Simulation summary

Task: estimate the GGA-PBEsol result for Ga₃Al₂N₃Sb₂ [R3m, #160].
Answer: cell volume per atom 16.5 Å³/atom

Task: estimate the PET-OMat-S (machine-learned potential) result for Fe₂CoNi [Pmm2, #25].
Answer: formation enthalpy 0.02 eV/atom

Q: What does GGA-PBE give for barium monoferrite (BaFe₂S₄)?
A: The cell volume per atom is 22.4 Å³/atom.

Task: estimate the GGA-PBE result for InGa₂N₃ [Imm2, #44].
Answer: formation enthalpy -0.24 eV/atom

Q: What does DFT-LDA give for Ca₄ZnO₅ [I4/mmm, #139]?
A: The calculated Eg (direct) is 2.960 eV.

Task: estimate the PBE+D3(BJ) result for Hf₂S₃Te [P3m1, #156].
Answer: cell volume per atom 23.0 Å³/atom

Q: What does DFT-LDA give for TiMoTe₄ [P-6m2, #187] (ε_biax = +3% in the (0001) plane, all other strains zero)?
A: The DOS within ~0.2 eV of EF is 0.339 states/eV per atom.

Task: estimate the PET-OMat-S (machine-learned potential) result for HfSi₃O₈ [P2, #3] (under biaxial strain of +0.75% in the (001) plane).
Answer: energy relative to the unstrained structure 1.513 meV per atom and mean biaxial stress (tension positive) 3.622 GPa

Q: What does HSE give for CdZnP₄ [F222, #22] (in the unit cell of CdZnAs₄)?
A: The calculated Eg (direct) is 1.669 eV.

Task: estimate the GGA-PBEsol result for TaNb₂VO₁₀ [P-4, #81] (under biaxial strain of -3.6% in the (001) plane).
Answer: cell volume per atom 12.8 Å³/atom

Q: What does HSE06@PBE give for KI [Cmcm]?
A: The calculated Eg (direct) is 4.675 eV.
Experimentally, KI (rocksalt, Fm-3m) has a band gap of 6.2 eV.

Q: What does r²SCAN give for Ge₃C [P3m1, #156] (under biaxial strain of -0.8% in the (0001) plane)?
A: The cell volume per atom is 17.0 Å³/atom.

Q: What does DFT-LDA give for Tl₃RuF₆ [Fm-3m, #225]?
A: The net spin moment is 0.10 μB per atom.

Task: estimate the GGA-PBE result for NiBi₂SnO₆ [Cm, #8] (remark: not the ground state).
Answer: average distance from the Ni site to its 3 nearest neighbors 1.997 Å

Task: estimate the GGA-PBE result for La₂YAl₃O₉ [Cmmm, #65] (under biaxial strain of -1.6% in the (001) plane).
Answer: cell volume per atom 10.6 Å³/atom

Task: estimate the GGA-PBE result for HfMoN2 [P-6m2] (-1.5% biaxial strain in the (0001) plane).
Answer: DOS within ~0.2 eV of EF 0.386 states/eV per atom, mean carrier speed at the Fermi energy 4.473 10⁵ m/s, energy relative to the unstrained structure 9.914 meV per atom and mean biaxial stress (tension positive) -8.814 GPa

Q: What does PBE+D3 give for rocksalt lanthanum monophosphide [Fm-3m, #225]?
A: The cell volume per atom is 27.1 Å³/atom.
As measured, LaP (Fm-3m) has a volume of 27.34 Å³/atom (diffraction).

Q: What does PET-OMat-S (machine-learned potential) give for B1 lanthanum monosulphide?
A: The cell volume per atom is 25.4 Å³/atom.
When it is measured, the volume is 24.24 Å³/atom (diffraction).

Q: What does GGA-PBE give for Pd₂Ge [P6₃/mmc, #194] (at a pressure of 12 GPa)?
A: The DOS within ~0.2 eV of EF is 0.480 states/eV per atom.

Q: What does rSCAN give for a sheet of MoSSe (remark: doubtful)?
A: The ionization potential (IP) is 5.51 eV.

Q: What does PBEsol+D3 give for Mg4Zn3O7 [R3m] (at 2 GPa)?
A: The harmonic mean of the directional hole effective masses is 1.225 m_e.

Task: estimate the r2SCAN+rVV10 result for trigonal tellurium [P3₁21, #152] (under biaxial strain of +1.5% in the (10-10) plane).
Answer: cell volume per atom 34.7 Å³/atom
Experimentally, unstrained Te (P3121) has a volume of 34.00 Å³/atom (diffraction).

Q: What does GFN1-xTB (tight binding) give for Al₃P₂As [P3m1, #156]?
A: The incompressibility is 69 GPa.

Q: What does GGA-PBEsol give for HfMoTi2O8 [C222] (remark: doubtful)?
A: The maximum local spin moment is 1.241 μ_B.